Hf3ZrV2N6 [P-6m2], on the lattice of Hf3ZrNb2N6 by hybrid DFT (HSE06) → calculated energy band gap 0.00 eV
Sr2TiSnO6 [I4/m] by hybrid DFT (HSE06) → calculated lowest direct bandgap 4.808 eV
SnZn4Se5 [I-4] by MACE-MPA-0 (machine-learned potential) → compression modulus 46 GPa
Cd3HgS2Te2 [P3m1] by OFR2 → average volume per atom 29.6 A^3/atom
omega-Fe [P6/mmm] by DFT (r2SCAN) → average volume per atom 12.3 A^3/atom [experimental value: Fe (Im-3m): volume 11.78 Å³/atom (298 K, diffraction)]
LiAg [R-3m] by BEEF-vdW → average volume per atom 17.1 A^3/atom [experimental value: LiAg (Pm-3m): volume 15.90 Å³/atom (diffraction)]
Ti2PdSi2 [Immm] by mBEEF → average volume per atom 14.7 A^3/atom
D022 NbAl3 [I4/mmm] by DFT (LDA) → density of electronic states g(E) within roughly 0.4 eV on either side of the Fermi level 0.181 states/eV per atom
NaAgSe [Cmme] by DFT-PBEsol → average volume per atom 26.7 A^3/atom
half-Heusler TiRhSb by DFT (LDA) → isotropic shear modulus μ (Hill approximation) 61.65 GPa, E_Hill 164.7 GPa, C11 239.8 GPa, C12 130.2 GPa, C44 66.72 GPa
K2Sr2AsP [P-4m2] by DFT-PBEsol → compression modulus 28 GPa
Ba3GeO [Imma] by DFT (r2SCAN) → calculated lowest direct bandgap 0.234 eV [experimental value: Ba3GeO (Pnma): optical gap 0.58 eV (at an unstated temperature, by diffuse reflectance, on a polycrystal)]
Fe2Co [I4/mmm], at 8 GPa by r²SCAN+rVV10 → calculated energy band gap 0.00 eV
Ni5SbTe2 [I4/mmm] by rVV10 → average volume per atom 17.8 A^3/atom
Zn4SeSPo2 [I-4], +3% uniaxial strain along [110] by DFT (r2SCAN) (remark: without LO-TO splitting) → ω_max(Γ) 274 1/cm
ScTiCu4GaAl [P4/mmm] by DFT-PBEsol → average volume per atom 13.7 A^3/atom